DFT results

| formula | space group | case | functional | result | experimental value |
|---|---|---|---|---|---|
| MgScPtCu | F-43m | - | LDA | heat of formation -0.68 eV atom⁻¹ | - |
| Au₂Ti | I4/mmm | +1.2% isotropic strain within the (100) plane | HSE06 | volume per atom 17.0 Å³/atom | unstrained Au2Ti (I4/mmm): volume 16.74 Å³/atom (diffraction) |
| CoPd₃ | I4/mmm | - | LDA | N(E) within ~0.2 eV of E_F 1.213 states/eV per atom; average Fermi velocity 2.756 10⁵ m/s; spin polarization P close to the Fermi level -63.80 %; largest local magnetic moment (spin contribution) 2.027 μ_B | CoPd3 (phase not stated): ordered moment 2 μB (for Co, neutron diffraction) |
| radium selenide | Fm-3m | in the RaTe lattice | PBEsol | low-frequency dielectric constant 26.2 | - |